Simulation summary

Pb2AlNbO6 (Fm-3m, #225) / r2SCAN / second-order elastic constant C44 115.7 GPa / polycrystalline Poisson's ratio ν (Hill average) 0.277 / speed of sound (longitudinal, polycrystalline) 6.094 km/s / polycrystalline transverse sound velocity 3.383 km/s / elastic Debye temperature θ_D 489.0 K
C8H6Te2 (P21/c) / SOGGA11 (remark: doubtful: it includes the strain energy of another functional's geometry) / ΔH_f 0.25 eV per atom
CaAg2 (Imma), -2% biaxial strain in the (001) plane / r2SCAN (remark: doubtful: the k-mesh, or the interpolation on it, may be too coarse) / DOS within ~0.2 eV of E_F 0.350 states/eV per atom
Ta2WCo5 (Pmmm, #47), at 4 GPa / SevenNet-0 (machine-learned potential) / atomic volume 12.6 Å3/atom
Hf2ZrGeO8 (Cmmm, #65) / r2SCAN / polycrystalline transverse sound velocity 3.874 km/s / elastic Debye temperature θ_D 566.0 K
BaFeSeO6 (C2), spins parallel / PBEsol / largest atomic spin magnetic moment 1.668 Bohr magnetons
As2Ir2O7 (Fd-3m, #227) / MS1 / DOS within ~0.4 eV of E_F 0.319 states/eV per atom
Mn2CoAl (F-43m, #216), +1.5% biaxial strain in the (110) plane, other dimensions held / PBEsol (remark: doubtful) / magnetic moment per atom 0.50 μ_B/atom; vs experimental value: unstrained Mn2CoAl (F-43m): saturation moment per atom = 0.4825 μB (polycrystal, spontaneous magnetisation from isotherms at 2 K up to 10 T)
SrFe2Se4 (I4/m, #87), +2.4% biaxial strain in the (001) plane, other dimensions held / HSE06 / calculated E_gap 0.00 eV
Cd6MgZnS6Se2 (Fmm2, #42), +3.6% biaxial strain in the (010) plane / AK13 / directional harmonic mean hole mass ⟨1/m_h*⟩⁻¹ 0.712 mₑ
anti-CdCl2-type Y2C / BEEF-vdW / atomic volume 22.9 Å3/atom; vs experimental value: volume = 22.71 Å³/atom (diffraction)
CuZnGa2 (Cmcm, #63) / r2SCAN / calculated E_gap 0.00 eV
LiLu2NbO6 (P21/c, #14), -0.8% biaxial strain in the (010) plane / r²SCAN+SOC / effective mass of electrons 1.30 mₑ
Ru4Pd4Ni (I4/mmm), +2% uniaxial strain along [001] / MACE-MPA-0 (machine-learned potential) / E_strained − E_unstrained 3.413 meV per atom / uniaxial stress (+ tensile, − compressive) 3.860 GPa
Fe4IrNiGe2 (P-4m2) / OFR2 / magnetic moment per atom 1.23 μ_B/atom
ZrCu6Al (P4/mmm, #123) / r²SCAN+SOC / ΔH_f -0.06 eV per atom
Pd2AuAgSn4 (P-3m1), on the lattice of Pd2AuCuSn4 / MACE-MPA-0 (machine-learned potential) / second-order elastic constant C44 33.84 GPa / polycrystalline Poisson's ratio ν (Hill average) 0.408
ZnAl4As4Se (R3m) / HSE06 / second-order elastic constant C33 143.6 GPa / second-order elastic constant C44 36.04 GPa / polycrystalline Poisson's ratio ν (Hill average) 0.262 / speed of sound (longitudinal, polycrystalline) 5.648 km/s / polycrystalline transverse sound velocity 3.208 km/s / elastic Debye temperature θ_D 373.4 K
RuSn2 (I4/mcm, #140), -2.4% uniaxial strain along [100] / LDA / DOS within ~0.2 eV of E_F 0.616 states/eV per atom
CrS2 (Fd-3m, #227) / rev-vdW-DF2 / ΔH_f -0.66 eV per atom
CdPd5AlGa (I4mm) / PET-OMat-S (machine-learned potential) / ΔH_f -0.61 eV per atom
H4CoNBr3 (P63, #173) / PBEsol+DMFT / largest long-lived d-shell local moment in the paramagnetic state 2.917 Bohr magnetons / maximum short-time (τ = 0) d-shell moment 2.933 Bohr magnetons
CuGa2Te4 (I-42m, #121), started as I-42m / r2SCAN / atomic volume 29.4 Å3/atom
Na2SiSe3 (Cmc21, #36), +1% biaxial strain in the (001) plane / HSE06+BSE / E_B of the lowest-lying direct exciton 0.825 eV
La2SiBr2 (R-3m, #166) / DD-r²SCANH / calculated minimum direct band gap 0.970 eV
VNb5Sn2 (P-4m2), +1.6% biaxial strain in the (100) plane / TASK (remark: doubtful: the cells may differ in a second way, such as a distortion that only some of them made, so their differences needn't come from the stated change) / DOS within ~0.2 eV of E_F 1.084 states/eV per atom
Fe13Ge3 (Pm-3m, #221), +1.5% biaxial strain in the (001) plane / r2SCAN / magnetic moment per atom 2.09 μ_B/atom
Hf2Ni2GaBi (P-4m2, #115) / HSE06 / atomic volume 18.1 Å3/atom
FeB4 (Pnnm) / PET-OMat-S (machine-learned potential) / atomic volume 7.2 Å3/atom; vs experimental value: volume = 7.28 Å³/atom (diffraction)
W3Pd2 (I4/mmm), +1% biaxial strain in the (110) plane / HSE06 / atomic volume 15.2 Å3/atom
Ag2CdTiSSe3 (Amm2, #38) / r2SCAN / atomic volume 25.8 Å3/atom
Ta3Nb2CrC6 (P3m1, #156), -1.5% uniaxial strain along [1-100] / MS-PBEl / magnetic moment per atom 0.17 μ_B/atom